## MgGeAl2In2O8 (Cm)
SevenNet-0 (machine-learned potential) results
remark: doubtful: it relaxed to a cell whose proportions differ from the given one's by over 8%
volume: 12.2 Å³/atom

## BCsF₂H₂ (P1)
DFT-HSE06 results
volume: 18.2 Å³/atom

## Cu₃Ir₂Ni (Pmmm)
DFT (LDA) results
volume: 11.9 Å³/atom

## ordered InTe₀.₅Se₀.₅ (P6̄m2), P6̄m2 chemical order, 0% hetero-pairs
rev-vdW-DF2 results
volume: 32.9 Å³/atom

## AsSe₂ (C2/m)
r2SCAN+D3(BJ) results
volume: 25.4 Å³/atom

## NbRh₇ (Fm3̄m)
GFN1-xTB (tight binding) results
volume: 14.1 Å³/atom

## σ-AlTa₂, (001) biaxial strain, ε = +1.2%
SevenNet-0 (machine-learned potential) results
volume: 17.5 Å³/atom

## AsPS₄Sc₈ (Amm2)
DFT-r2SCAN results
volume: 19.1 Å³/atom

## rhombohedral S
rev-vdW-DF2 results
volume: 22.6 Å³/atom
experiment: volume 23.56 Å³/atom (183 K, diffraction)

## wurtzite AsGa (P6₃mc)
DFT (LDA) results
volume: 22.5 Å³/atom
experiment: AsGa (F-43m): volume 22.59 Å³/atom (diffraction)

## arsenopyrite-type RhSb₂, [100] axis strained uniaxially by +1.2%
N12 results
volume: 21.3 Å³/atom
experiment: unstrained RhSb2 (P21/c): volume 21.58 Å³/atom (diffraction)

## ordered Hf₀.₇₅Zr₀.₂₅O₂ (P1̄)
DFT-r2SCAN results
volume: 9.9 Å³/atom